First-principles data

PBEsol run on orthorhombic YSc2In3N6 (#25), zinc on the indium site (site 1 of 3), 1 in 6 finished: calculated widest DOS gap near the Fermi level E_F = 1.255 eV, calculated E_LUMO − E_HOMO = 0.000 eV
optPBE-vdW run on Pb3Cd5S6Te2 (Cm), neutral Cd vacancy (site 4 of 5), 32-atom cell finished: calculated widest DOS gap near the Fermi level E_F = 1.233 eV, calculated E_LUMO − E_HOMO = 1.233 eV
HSE06 run on monoclinic SnGeSe3 (#14) finished: calculated widest DOS gap near the Fermi level E_F = 1.484 eV, calculated E_LUMO − E_HOMO = 1.484 eV
AM05 run on monoclinic Ba4Au2AsP (#10), neutral copper interstitial, 32-atom cell finished: calculated widest DOS gap near the Fermi level E_F = 0.520 eV, calculated E_LUMO − E_HOMO = 0.000 eV
LDA run on delafossite ScCuO2 (R-3m) finished: calculated widest DOS gap near the Fermi level E_F = 2.210 eV, calculated E_LUMO − E_HOMO = 2.210 eV [experiment: optical gap = 3.88 eV (3-layer polytype, powder, UV-vis absorption spectra)]
mBJ run on cubic K2NaRhF6 (#225), iridium on the rhodium site, 1 in 4 finished: calculated widest DOS gap near the Fermi level E_F = 3.024 eV, calculated E_LUMO − E_HOMO = 3.024 eV
DD-r2SCANH run on ScAlN2 (P2/m) finished: calculated widest DOS gap near the Fermi level E_F = 2.120 eV, calculated E_LUMO − E_HOMO = 2.120 eV
HISS run on Cd2SeTe (P3m1), S substituting for Te, 1 in 9 finished: calculated widest DOS gap near the Fermi level E_F = 1.514 eV, calculated E_LUMO − E_HOMO = 1.514 eV
LDA run on Sn2PtS4Se2, sheet finished: calculated widest DOS gap near the Fermi level E_F = 1.034 eV, calculated E_LUMO − E_HOMO = 1.034 eV
HSE06 run on orthorhombic barium titanate (#38), iridium on the titanium site, 25% Ir finished: calculated widest DOS gap near the Fermi level E_F = 1.383 eV, calculated E_LUMO − E_HOMO = 0.794 eV, net magnetic moment of the simulation cell (spin only) = 1 μB, maximum local spin moment = 0.548 μB [experiment: undoped BaTiO3 (perovskite, P4mm): band gap = 3.22 eV]
r2SCAN run on trigonal AlGeP (#156), indium on the germanium site (next to 1 Al and 3 Ge), 1 in 8 finished: calculated widest DOS gap near the Fermi level E_F = 0.208 eV, calculated E_LUMO − E_HOMO = 0.000 eV
MS0 run on triclinic In4Ga3PAs6 (#1) finished: calculated widest DOS gap near the Fermi level E_F = 0.290 eV, calculated E_LUMO − E_HOMO = 0.290 eV